DFT results

With PBEsol, we obtain for ScInAlN3 (I4mm) (+2% uniaxial strain along [110]) an atomic volume of 11.0 Å^3/atom.
Calculations on K2InBiI6 (Fm-3m) with AM05 yield an atomic volume of 49.4 Å^3/atom.
With PBEsol, we obtain for WSeO6 (P4mm) an atomic volume of 13.0 Å^3/atom.
In the lab, SrSe (Fm-3m) at ambient pressure shows a volume of 30.23 Å³/atom (diffraction). With PBEsol+D3(BJ), we obtain for rock-salt SrSe (at 2 GPa) an atomic volume of 27.6 Å^3/atom.
In the lab, In2O3 (R-3c) shows a volume of 12.61 Å³/atom (diffraction). With PET-OMat-S+D3(BJ) (machine-learned potential), we obtain for corundum-type In2O3 an atomic volume of 13.0 Å^3/atom.
In experiments on unstrained Rb2NiF6 (Fm-3m), the volume is 16.83 Å³/atom (diffraction). With AM05, we obtain for Rb2NiF6 (Fm-3m) (+3% biaxial strain in the (001) plane) an atomic volume of 18.3 Å^3/atom.
With PBEsol, we obtain for Fe2CoNiB2 (Pma2) (+1% biaxial strain in the (001) plane) an atomic volume of 8.6 Å^3/atom.
Calculations on La2PbSnO6 (R-3) (+2% biaxial strain in the (0001) plane) with MACE-MPA-0+D3(BJ) (machine-learned potential) yield an atomic volume of 16.6 Å^3/atom.